Simulation summary

Ba3Sc4O9 (R-3) / PBEsol / static dielectric constant 30
PbTiF6 (Fm-3m) / PBEsol (remark: doubtful: two programs disagree under PBEsol) / static dielectric constant 13
Lu2TaNbO8 (I-4) / r2SCAN / static dielectric constant 21
AgS2Y (#156) / r2SCAN / static dielectric constant 13
magnesium metagermanate ilmenite, -3% uniaxial deformation along [0001] / r2SCAN / static dielectric constant 10; vs lab value: unstrained MgGeO3 (Pbca): static permittivity 6.8 (polycrystal, microwave dielectric measurement)
GaAl5PAs5 (P3m1), -1.2% biaxial strain in the (0001) plane / PBEsol / static dielectric constant 12
Ba2O6SSr (#225), at 3 GPa / r2SCAN / static dielectric constant 14
ordered Mg0.125Zn0.875O (#156), -3% (0001) biaxial strain / r2SCAN / static dielectric constant 8
beta-NaFeO2-type zinc germanium dinitride / PBEsol / static dielectric constant 11
BeCd2S8Zn5 (#160) / PBEsol / static dielectric constant 9
AsNa3Sb2Sr3 (#189), at 6 GPa / r2SCAN / static dielectric constant 13
Be3Cd2S7Zn2 (#160) / PBEsol / static dielectric constant 9
K2SrSnTe4 (I-42m), -1.5% uniaxial strain along [100] / r2SCAN (remark: doubtful) / static dielectric constant 10
Al2Be2NP5Si2 (#1) / PBEsol (remark: doubtful) / static dielectric constant 13
ordered Rb0.5K0.5Cl (#225) / SOGGA / static dielectric constant 8
HI2K (#140) / r2SCAN+D3(BJ) / static dielectric constant 9
KNaCdTe2 (I-4m2) / PBEsol (remark: doubtful) / static dielectric constant 17
AlF6Y (#225) / PBEsol / static dielectric constant 5
AsLaO6Pt (#149) / PBEsol / static dielectric constant 14
BeCa3O4 (#121) / PBEsol / static dielectric constant 14
GaAlP2 (I-42d) / BLYP / static dielectric constant 12
LaCoH6 (R-3m), -1.5% biaxial strain in the (0001) plane, other dimensions held / PBEsol / static dielectric constant 26
CdSSe5Zn5 (#6), at the lattice parameters of MgZn5SSe5 / PBEsol (remark: doubtful) / static dielectric constant 10
CdNaRbTe2 (#119) / r2SCAN / static dielectric constant 12
CuInSe4Si (#82) / r2SCAN / static dielectric constant 10
C7Si4Ti3 (#160) / PBEsol (remark: doubtful) / static dielectric constant 19
Ba2AuAs (R3m) / PBEsol (remark: doubtful) / static dielectric constant 18
CuOSSc (#129), at 5 GPa / r2SCAN / static dielectric constant 29
CaCsP (#129), at 2 GPa / PBEsol / static dielectric constant 12
ordered Na0.5Li0.5AuPbTe2 (#3) / PBEsol (remark: doubtful) / static dielectric constant 27
F6GeInLi (#149) / r2SCAN / static dielectric constant 15
GeLa2MgO6 (#12) / PBEsol / static dielectric constant 25